First-principles data

monoclinic CuBSSe in Cc, monoclinic, (100)-plane biaxial strain: +1.6% / DFT-r2SCAN / absorption edge at α = 10 μm⁻¹: 2.898 eV / reflectivity at 589 nm: 27.89 % / refractive index n (λ = 589 nm): 3.238 / optical extinction coefficient at a wavelength of 589 nm: 0.003 / refractive index n (λ = 193 nm): 2.713 / optical extinction coefficient at a wavelength of 193 nm: 1.539
SrPd5Ge2 in Immm, at 9 GPa / DFT-r2SCAN / average volume per atom: 16.8 Å³/atom
tetragonal sodium indium gallium selenide NaInGa4Se8 in P-42m, tetragonal, lattice fixed to that of CuInGa4Se8 / PBEsol0 / calculated minimum direct energy gap: 2.372 eV
trigonal V2Sn2S3Se5 in P3m1, trigonal, ISPIN = 1 / rev-vdW-DF2 / DOS within ~0.4 eV of E_F: 0.611 states/eV per atom / energy relative to the ferromagnetically initialized configuration: 131.7 meV per V atom
hexagonal neptunium fluoride NpF3 in P63/mmc, hexagonal / SevenNet-0 (machine-learned potential) / average volume per atom: 13.6 Å³/atom
Ge2Si9C5 in R3m / DFT-r2SCAN / average volume per atom: 14.6 Å³/atom
Mo3S2Se4 in Cm, +0.75% biaxial strain in the (001) plane / r²SCAN+D3(BJ) / lattice parameter along the a axis: 12.98 Å / lattice parameter b: 3.284 Å / cell length c: 9.884 Å / density: 6.225 g/cc / average nearest-neighbour interatomic distance: 2.456 Å / minimum first-shell distance around Se: 2.519 Å
monoclinic Sc2Ge2O7 in C2/m, monoclinic, 9 GPa / DFT (LDA) / average volume per atom: 11.4 Å³/atom
BaTi2O5 in Pnma / evGW@r²SCAN / calculated energy gap: 5.58 eV [experiment: BaTi2O5 (C2): band gap 3.4 eV (single crystal, optical absorption edge)]
cubic magnesium hydride MgH2 in Fm-3m, cubic / rVV10 / compression modulus: 60 GPa [experiment: MgH2 (PbO2 type): bulk modulus 44 GPa]
trigonal palladium gold telluride Pd2AuTe6 in P-31m, trigonal / r²SCAN-L (remark: doubtful: it includes the strain energy of another functional's geometry) / ΔE_f: -0.21 eV per atom
orthorhombic LaCu2BiO2Te2 in Cmm2, orthorhombic / DFT-HSE06 / calculated minimum direct energy gap: 1.238 eV / median energy of optical transitions: 4.298 eV
Sr2CoZnO2S2 in P3m1 / DFT-r2SCAN / net magnetization: 0.37 μB/atom
tetragonal strontium molybdenum iron phosphide SrMoFeP2 in I-4m2, tetragonal, up-up-down spin configuration / DFT-r2SCAN (remark: doubtful) / ΔE vs. the FM-start solution: 16.95 meV per Fe atom
rhombohedral Pb2SeBr2 in R-3m, rhombohedral, -2.4% axial strain in the [1-100] direction / rev-vdW-DF2 / electron band mass: 0.26 m₀
orthorhombic Lu2Sc6SbAs7 in Imm2, orthorhombic, +2% axial strain in the [010] direction / PET-MAD-S 1.6 (machine-learned potential) / total energy per atom referenced to zero strain: 4.366 meV per atom / applied uniaxial stress (σ > 0 for tension): 3.172 GPa
Ti3SbO2 in P-3m1, at 3 GPa / optB88-vdW / DOS within ~0.2 eV of E_F: 0.839 states/eV per atom
tetragonal intermetallic LaNiGa5 in P4/mmm, tetragonal / PBEsol+SOC / calculated energy gap: 0.00 eV
hexagonal lanthanum cobalt copper carbide LaCo3CuC in P6/mmm, hexagonal / DFT-r2SCAN / average volume per atom: 12.6 Å³/atom
triclinic Sc2Si4O11 in P-1, triclinic, 1.5 GPa / r²SCAN+D3(BJ) / lattice parameter along the a axis: 5.264 Å / lattice parameter b: 5.274 Å / cell length c: 9.667 Å / density: 2.653 g/cc / average nearest-neighbour interatomic distance: 1.661 Å / minimum first-shell distance around O: 1.619 Å
rhombohedral In4AlP4As in R3m, rhombohedral / DFT-HSE06 / calculated energy gap: 1.36 eV
tetragonal intermetallic MoW3Co8 in P-4m2, tetragonal / DFT-r2SCAN / net magnetization: 1.34 μB/atom
MoSe2 in P-6m2 / MACE-MPA-0+D3(BJ) (machine-learned potential) / average volume per atom: 20.7 Å³/atom
orthorhombic hafnium titanium oxide Hf3TiO8 in Cmmm, orthorhombic / DD-r²SCANH / calculated energy gap: 3.58 eV
orthorhombic intermetallic TiWMoCo in Imm2, orthorhombic / DFT (LDA) / DOS within ~0.2 eV of E_F: 1.234 states/eV per atom / average electron speed at the Fermi level: 2.684 10⁵ m/s / electron spin polarization in an energy window around E_F: 2.29 % / largest atomic spin magnetic moment: 0.590 Bohr magnetons
tetragonal intermetallic TiCoNi2Al4 in P4/mmm, tetragonal / HSEsol / DOS within ~0.2 eV of E_F: 0.252 states/eV per atom
rhombohedral cadmium lanthanum manganese oxide CdLa2MnO6 in R3, rhombohedral, R3-ordered, unlike-pair fraction 43% / MACE-MPA-0 (machine-learned potential) / configurational energy (R-3 ordering taken as zero): 60.42 meV per atom
tetragonal intermetallic V7Mn in I4/mmm, tetragonal / MACE-MPA-0 (machine-learned potential) / compression modulus: 203 GPa
trigonal lanthanum yttrium lutetium oxide La3YLu2O9 in P3m1, trigonal, +0.5% axial strain in the [0001] direction / PBE0 / calculated minimum direct energy gap: 6.299 eV
monoclinic Rb2Ge3Te5 in C2/m, monoclinic / DFT-r2SCAN (remark: doubtful: the gap is so narrow that the bands may be crossed or inverted) / calculated minimum direct energy gap: 0.234 eV
tetragonal yttrium gallium tin silicide YGaSnSi in P4/mmm, tetragonal, (110)-plane biaxial strain: +2% / DFT-PBEsol / average volume per atom: 21.0 Å³/atom
hexagonal titanium nitride TiN in P-6m2, hexagonal, lattice fixed to that of MoN / r²SCAN+SOC / net magnetization: 0.42 μB/atom